Calculated properties

We ran HSE06 on K2SrGe4 in R3m and found that its calculated band gap is 1.30 eV. We ran r2SCAN on CsTaO3 in C2/m and found that its volume is 17.8 Å³ per atom. When Y3Co2B2N3 in I4/mmm is calculated with r2SCAN, the formation energy is -1.31 eV per atom. We ran r2SCAN+rVV10 on Ag4PbHgO4 in C2 and found that its shear modulus is 13 GPa and its Young's modulus is 36 GPa. As measured, NaAlSi2O6 (C2/c) has a volume of 10.03 Å³/atom (96 K, diffraction). We ran PBE on jadeite (NaAlSi2O6) in C2/c and found that its volume is 10.4 Å³ per atom. We ran PBEsol on Fe5Si3C in P63/mcm and found that its density is 6.80 g/cm³ and its states at Fermi level is 0.67 per eV per atom. When Y3AgRh2Te4 in I-42d is calculated with r2SCAN+rVV10, the bulk modulus is 85 GPa. When TiPdGe in P-62m is calculated with PBE, the calculated band gap is 0.00 eV. When NaV(SO4)2 in C2/m is calculated with r2SCAN+U, the formation energy is -1.93 eV per atom. We ran PBE+U on NaMn3O4 in Pm-3m and found that its volume is 11.0 Å³ per atom. When TcBr3 in P63/mcm is calculated with r2SCAN+rVV10, the formation energy is -0.49 eV per atom. When KBa2Bi2O7 in I4mm is calculated with r2SCAN, the volume is 16.9 Å³ per atom.